Computed values

VMo4Si10 (I4/mmm) by PET-OMAD-S (machine-learned potential) -> atomic volume 13 Å³/atom
rhombohedral SnSi7 (No. 160), (0001) in-plane biaxial strain of -1% by PET-OMAD-S (machine-learned potential) -> atomic volume 21 Å³/atom
gray tin (Sn) by rev-vdW-DF2 -> atomic volume 36 Å³/atom [measured: volume = 34.19 Å³/atom (diffraction)]
tetragonal Sr2TiRuO6 (No. 127) by MACE-MPA-0 (machine-learned potential) -> atomic volume 12 Å³/atom